Computed values

## AuBi [Cmmm], at the lattice parameters of AuIn
LDA results
density of states within about 0.2 eV of the Fermi level: 0.381 states/eV per atom
mean Fermi velocity: 12.02 10⁵ m/s

## La2YLi3O6 [C2/m]
BLYP results
hole mass (harmonic mean over directions): 2.215 m_e

## HfNb4Se7Te3 [P3m1]
OFR2 results
density of states within about 0.4 eV of the Fermi level: 0.514 states/eV per atom

## Zn6STe5 [P3m1], (10-10) biaxial strain, ε = +1.5%
HSE results
lattice constant c: 21.27 Å
density: 5.260 g/cm³
mean distance to the nearest neighbour: 2.583 Å
shortest distance from Zn to its first shell of neighbours: 2.369 Å
longest distance from Zn to its first shell of neighbours: 2.689 Å
strain normal to the (10-10) plane: -1.114 %

## Co4PdCu [P-6]
PBEsol+DMFT results
largest lasting moment of a d shell in the paramagnet: 1.164 μB
largest instantaneous moment of a d shell: 1.712 μB
mass enhancement of the quasiparticles: 3.019

## Pt5Ni2 [I4/mmm]
HSE results
remark: doubtful: the run may have ended in a false, metastable or unconverged electronic or spin state
net magnetic moment: 0.57 μB/atom

## Ti2NbSe3Te3 [P3m1], at the lattice parameters of Hf2NbSe3Te3
rev-vdW-DF2 results
density of states within about 0.2 eV of the Fermi level: 0.636 states/eV per atom

## Ba3La6CoCu2 [P-31c]
MACE-MPA-0 (machine-learned potential) results
formation energy: 0.01 eV/atom

## ordered Ca3Sn0.5Si0.5O [P4/mmm], (110) biaxial strain, ε = -1.2%
PBEsol+D3 results
volume: 20.2 Å³/atom

## Ni3Si4 [C2/m]
GGA-PBEsol results
density of states within about 0.2 eV of the Fermi level: 0.327 states/eV per atom

## pyrite-type PtBi2 [Pa-3]
r²SCAN results
volume: 25.9 Å³/atom
experiment: volume 25.08 Å³/atom (diffraction)

## AgInZnGeTe4 [I-4]
GGA-PBEsol results
volume: 32.5 Å³/atom

## MgPb3Se2Te2 [Cmm2]
GGA-PBEsol results
volume: 30.3 Å³/atom

## MoRu [Pm-3m]
PET-OMat-S (machine-learned potential) results
volume: 15.1 Å³/atom

## Ca2CoPtN [P4/mmm]
TM results
volume: 17.1 Å³/atom

## Mn2PtPdNi2 [P4/mmm]
r²SCAN+SOC results
density of states within about 0.2 eV of the Fermi level: 0.591 states/eV per atom
largest spin moment on one atom: 3.935 μB
largest orbital moment on one atom, in size: 0.061 μB

## AlTaO4 (aluminium tantalate) [Cmcm]
GGA-PBEsol results
shear modulus (Hill average): 49.78 GPa
Young's modulus (Hill average): 127.6 GPa
Poisson's ratio (Hill average): 0.282
longitudinal speed of sound in a polycrystal: 5.086 km/s
transverse speed of sound in a polycrystal: 2.802 km/s

## TaCu2 [Fd-3m]
MACE-MPA-0 (machine-learned potential) results
longitudinal speed of sound in a polycrystal: 4.462 km/s
transverse speed of sound in a polycrystal: 2.251 km/s
elastic Debye temperature: 314.3 K

## RuNiCo6 [Pmm2]
GGA-PBEsol results
formation energy: 0.06 eV/atom

## C4H6N4O3S2 [P-1], at p = 6 GPa
HSE06+D3(BJ) results
volume: 8.6 Å³/atom
experiment: C4H6N4O3S2 (P-1) at ambient pressure: volume 10.81 Å³/atom (100 K, diffraction)

## V3WC4 [P4/mmm]
HSEsol results
remark: doubtful
elastic Debye temperature: 859.4 K

## Ba3HfZr2As6 [C2/m]
HISS results
computed band gap: 0.00 eV

## ordered In0.2Al0.8P0.8As0.2 [I-4]
PBEsol+D3(BJ) results
formation energy: -0.42 eV/atom

## CuAuLi8 [I41/a]
GGA-PBEsol results
density of states within about 0.4 eV of the Fermi level: 0.369 states/eV per atom